First-principles data

When HfZrMoCu (space group F-43m) is calculated with r²SCAN+rVV10, the atomic volume is 17.5 Å3/atom.

We ran SCAN on CaAl$_{2}$Ge$_{2}$O$_{8}$ (space group P-3) (remark: doubtful: it includes the strain energy of another functional's geometry) and found that its formation energy is -2.70 eV atom⁻¹.

We ran GGA-PBEsol on Ti$_{4}$Ir$_{3}$PtGe$_{4}$ (space group P-43m) and found that its incompressibility is 174 GPa.

When Ag$_{4}$SnSb (space group P4/mmm) is calculated with GGA-PBEsol, the formation energy is 0.04 eV atom⁻¹.

When InAl3AsSb3 (space group Cm) is calculated with HSE, the smallest first-neighbour distance of arsenic is 2.484 Å and the maximum first-shell As–neighbour separation r$_{max}$ is 2.568 Å.

We ran BEEF-vdW on CdI2-type silicon(IV) sulfide (uniaxial strain ε = -0.5% along [11-20]) and found that its computed energy band gap is 1.51 eV.

When Ag$_{3}$NbS$_{4}$ (space group P-43m) is calculated with GGA-PBEsol, the static dielectric constant ε$_{0}$ is 5.7.

When caesium hexafluoroosmate(V) (CsOsF$_{6}$) (space group R-3) is calculated with SevenNet-0 (machine-learned potential), the lowest optical phonon frequency at Γ (imaginary shown as negative) is 52.59 1/cm.

We ran r²SCAN on Ti$_{2}$CrN (space group P-3m1) and found that its elastic stiffness c33 is 271.3 GPa, its elastic stiffness c44 is 75.39 GPa, its highest zone-center phonon frequency of the computed cell is 566.7 1/cm, its largest on-site spin moment is 3.033 μB, its Hill-averaged Poisson ratio is 0.205 and its longitudinal wave speed c$_{L}$ in a polycrystal is 7.089 km s⁻¹.

We ran AM05 on V$_{2}$Pt$_{3}$Zn (space group P4/mmm) and found that its DOS within ~0.4 eV of E$_{F}$ is 0.693 states/eV per atom.

When AuLaO2 (space group P21/m) is calculated with MACE-MPA-0 (machine-learned potential), the formation energy is -2.35 eV atom⁻¹.

When Au5Sn (space group P-1) is calculated with r²SCAN, the atomic volume is 18.5 Å3/atom. In experiments on Au5Sn (R32), the volume is 17.88 Å³/atom (diffraction).